Computed values

PBEsol run on Ag2In (Cmcm), -0.75% biaxial strain in the (001) plane (remark: doubtful: the k-mesh, or the interpolation on it, may be too coarse; without LO-TO splitting) finished: ω_max(Γ) = 166 cm-1
PET-OMat-S (machine-learned potential) run on rhombohedral RbBiTe2 (R-3m) (remark: without LO-TO splitting) finished: ω_max(Γ) = 123 cm-1
PBEsol run on rhombohedral CdInSbSe (R3m) (remark: without LO-TO splitting) finished: ω_max(Γ) = 186 cm-1
HSE06+D3(BJ) run on rhombohedral LaFClI (R3m) (remark: without LO-TO splitting) finished: ω_max(Γ) = 313 cm-1
GAM run on orthorhombic Hg3ZnSeTe3 (Pmm2) (remark: without LO-TO splitting) finished: ω_max(Γ) = 143 cm-1
PBEsol run on rhombohedral Y2Sc2AlN5 (R3m), -2% uniaxial strain along [1-100] (remark: without LO-TO splitting) finished: ω_max(Γ) = 648 cm-1
N12 run on GaAl3P2As2 (R3m) (remark: without LO-TO splitting) finished: ω_max(Γ) = 452 cm-1
r2SCAN run on monoclinic BAl2As2Sb (Pm) (remark: without LO-TO splitting) finished: ω_max(Γ) = 583 cm-1
PBEsol run on trigonal NiCuSb2 (P-3m1) (remark: without LO-TO splitting) finished: ω_max(Γ) = 237 cm-1
PBEsol run on Ru2Ni2GeSi (P4mm) (remark: without LO-TO splitting) finished: ω_max(Γ) = 414 cm-1
r2SCAN run on Pd2AgSn2 (P-3m1) (remark: without LO-TO splitting) finished: ω_max(Γ) = 179 cm-1
PBEsol run on 1T-palladium ditelluride (remark: without LO-TO splitting) finished: ω_max(Γ) = 185 cm-1
PBEsol run on hexagonal aluminium antimonide (P6_3/mmc), -2% biaxial strain in the (0001) plane (remark: without LO-TO splitting) finished: ω_max(Γ) = 232 cm-1 [experimental value: unstrained AlSb (F-43m): highest zone-centre phonon = 319 cm⁻¹ (infrared reststrahlen reflectivity)]
BEEF-vdW run on CuAu-type copper indium disulfide, +0.5% biaxial strain in the (001) plane (remark: without LO-TO splitting) finished: ω_max(Γ) = 279 cm-1 [experimental value: unstrained CuInS2 (I-42d): highest zone-centre phonon = 328 cm⁻¹ (infrared spectroscopy)]
r2SCAN run on LaPbO2Br (I4mm), +1% biaxial strain in the (001) plane (remark: without LO-TO splitting) finished: ω_max(Γ) = 423 cm-1
r2SCAN run on rhombohedral AgTlSe2 (R-3m) (remark: without LO-TO splitting) finished: ω_max(Γ) = 116 cm-1
PBEsol run on orthorhombic KBiTi2O6 (Pmm2) (remark: without LO-TO splitting) finished: ω_max(Γ) = 768 cm-1
r2SCAN run on rhombohedral sodium bismuth disulfide (R-3m), on the lattice of NaBiSe2 (remark: without LO-TO splitting) finished: ω_max(Γ) = 231 cm-1
GFN1-xTB (tight binding) run on TiSi3C4 (P3m1) (remark: without LO-TO splitting) finished: ω_max(Γ) = 790 cm-1
r²SCAN+rVV10 run on trigonal ordered HfS1.25Te0.75 (P3m1) (remark: without LO-TO splitting) finished: ω_max(Γ) = 317 cm-1
HSE06 run on tetragonal SrLa2O2F4 (I4/mmm) (remark: without LO-TO splitting) finished: ω_max(Γ) = 572 cm-1
HSE06 run on tetragonal B2AsN (P-4m2) (remark: without LO-TO splitting) finished: ω_max(Γ) = 889 cm-1
PBEsol run on tetragonal Cd2HfZn3 (P4/mmm) (remark: without LO-TO splitting) finished: ω_max(Γ) = 175 cm-1
PBEsol run on trigonal Ta2Nb2CN (P3m1), -1% biaxial strain in the (0001) plane (remark: without LO-TO splitting) finished: ω_max(Γ) = 664 cm-1
r2SCAN run on monoclinic wolframite scandium orthoniobate, +2% uniaxial strain along [001], other dimensions held (remark: without LO-TO splitting) finished: ω_max(Γ) = 806 cm-1
r²SCAN+D3(BJ) run on monoclinic ZrTiSe4Br4 (C2) (remark: without LO-TO splitting) finished: ω_max(Γ) = 335 cm-1
PBEsol run on cubic SrAg2In (F-43m) (remark: without LO-TO splitting) finished: ω_max(Γ) = 159 cm-1
PET-MAD-S 1.6+D3(BJ) (machine-learned potential) run on rhombohedral H6O2ICl (R3m), -3% biaxial strain in the (0001) plane, other dimensions held (remark: without LO-TO splitting) finished: ω_max(Γ) = 3009 cm-1
HSE06+D3(BJ) run on monoclinic Zn6Te5S (Cm), +2% biaxial strain in the (001) plane, other dimensions held (remark: without LO-TO splitting) finished: ω_max(Γ) = 275 cm-1
PBEsol run on tetragonal magnesium tin nitride (I-42d) (remark: without LO-TO splitting) finished: ω_max(Γ) = 640 cm-1
PET-OMat-S (machine-learned potential) run on orthorhombic BaPd2Al (Pmmn) (remark: without LO-TO splitting) finished: ω_max(Γ) = 284 cm-1
PET-OMat-S (machine-learned potential) run on CsRbZnTe (F-43m) (remark: without LO-TO splitting) finished: ω_max(Γ) = 70 cm-1